When GaAu2CoSc4 in R-3m is calculated with OFR2, the calculated E_gap is 0.00 eV.
We ran HSE06 on ULa6O12 in R-3 (+1.5% biaxial strain in the (0001) plane) and found that its calculated minimum direct energy gap is 3.748 eV and its harmonic mean of the directional hole effective masses is 3.130 m_0.
When HfVSe4 in P21/m (no spin) is calculated with rev-vdW-DF2, the lattice parameter along the a axis is 8.614 Å, the length of lattice vector b is 3.527 Å, the unit cell dimension c is 8.758 Å, the density is 6.807 g/cm3 and the average nearest-neighbor distance ⟨dNN⟩ is 2.546 Å.
We ran PBEsol on AlMg4Ca5 in P4/mmm and found that its D(E) averaged from about 0.2 eV below to about 0.2 eV above EF is 0.754 states/eV per atom.
We ran PBEsol+U on TaV2MoO6 in R3 (+1.6% biaxial strain in the (0001) plane) and found that its D(E) averaged from about 0.2 eV below to about 0.2 eV above EF is 0.213 states/eV per atom, its spin polarization ratio near the Fermi energy is -82.87 % and its largest local magnetic moment (spin contribution) is 1.824 μ_B.
We ran optB88-vdW on wurtzite ZnSe in P63mc (-1.5% uniaxial strain along [1-100]) and found that its harmonic mean of the directional hole effective masses is 0.246 m_0, its energy relative to the unstrained structure is 1.148 meV per atom and its longitudinal stress in uniaxial tension (+) or compression (−) is -1.061 GPa. When unstrained ZnSe (zincblende, F-43m) is measured, the hole mass is 0.6 m_e.
When GeSb2Te4 in R3m (+0.75% shear strain between [1-100] and [0001]) is calculated with r2SCAN+rVV10, the average nearest-neighbor distance ⟨dNN⟩ is 2.966 Å, the minimum distance from Ge to its nearest neighbors is 2.816 Å and the largest Ge–ligand distance in the first coordination shell is 2.816 Å.
When CS2 in Pbcn (at 1 GPa) is calculated with HSE06+BSE, the Eb^exc of the direct-exciton ground state is 2.000 eV.
We ran r2SCAN+rVV10 on SnGe2S3 in P21/m (remark: doubtful: the gap is so narrow that the bands may be inverted) and found that its effective mass of electrons is 0.17 m_0.
When PdAu6Ga in I4/mmm is calculated with HSE06, the D(E) averaged from about 0.2 eV below to about 0.2 eV above EF is 0.247 states/eV per atom.
When CoYGe in P63/mmc is calculated with PBEsol+DMFT, the calculated E_gap is 0.00 eV. When CoYGe (Pnma) is measured, the band gap is 0 eV (a metal, no gap).
We ran PET-OMAD-S (machine-learned potential) on Cd2Pb2SSe3 in P3m1 (remark: without LO-TO splitting) and found that its maximum zone-center phonon frequency (no LO-TO splitting) is 224 cm-1.
We ran r²SCAN on Ca6LiNa2N3S3 in C2/m and found that its effective mass of electrons is 0.49 m_0.
When Rh2O3(II)-type Fe2O3 (+1% uniaxial strain along [100]) is calculated with r²SCAN, the largest local magnetic moment (spin contribution) is 4.177 μ_B, the energy relative to the unstrained structure is 0.519 meV per atom and the longitudinal stress in uniaxial tension (+) or compression (−) is 1.901 GPa. In experiments on unstrained Fe2O3 (α, corundum, R-3c), the ordered moment is 5 μB (for Fe).
When Sr5N2Se2 in C2/m (+3% biaxial strain in the (001) plane) is calculated with HSE06, the cell volume per atom is 27.5 Å³/atom.
We ran LDA on Ti4S4Se3Te in P3m1 and found that its cell volume per atom is 19.2 Å³/atom.
We ran MACE-MPA-0+D3(BJ) (machine-learned potential) on AlIn5As4Sb2 in Pmm2 (+1.8% shear strain between [010] and [100]) and found that its energy relative to the unstrained structure is 0.327 meV per atom and its τ_shear is 0.197 GPa.
We ran LDA on B1 CdO (+2% biaxial strain in the (001) plane) and found that its cell volume per atom is 13.0 Å³/atom. Measurements on unstrained CdO (Fm-3m) find a volume of 12.94 Å³/atom (diffraction).
We ran PBEsol+DMFT on PbMn3 in Pm-3m (remark: not the ground state) and found that its long-time d-shell moment in the paramagnet (maximum over sites) is 3.703 μ_B and its max. instantaneous d moment is 3.812 μ_B.
We ran PBEsol+D3(BJ) on CH3Cl3Sn in Pnma (at 3 GPa) and found that its calculated E_gap is 3.62 eV.
When C7H6N2 in P21 (at 0.5 GPa) is calculated with r2SCAN+D3(BJ), the effective mass of electrons is 2.76 m_0.
When Pt2VZrSe8 in P2/m is calculated with HSE06, the D(E) averaged from about 0.4 eV below to about 0.4 eV above EF is 0.244 states/eV per atom, the spin polarization ratio near the Fermi energy is 33.21 % and the largest local magnetic moment (spin contribution) is 1.799 μ_B.
We ran PET-MAD-S 1.6 (machine-learned potential) on Ga2V6C in I4/mmm (+1.5% biaxial strain in the (100) plane) and found that its cell volume per atom is 13.0 Å³/atom.
We ran HSE06+D3 on WS2 in P-6m2 (+1.5% biaxial strain in the (0001) plane) and found that its lattice parameter along the a axis is 3.190 Å, its unit cell dimension c is 19.31 Å, its density is 7.256 g/cm3, its average nearest-neighbor distance ⟨dNN⟩ is 2.402 Å, its minimum distance from W to its nearest neighbors is 2.401 Å and its largest W–ligand distance in the first coordination shell is 2.402 Å. In experiments on unstrained WS2 (phase not stated), the density is 7.5 g/cm³ (hexagonal).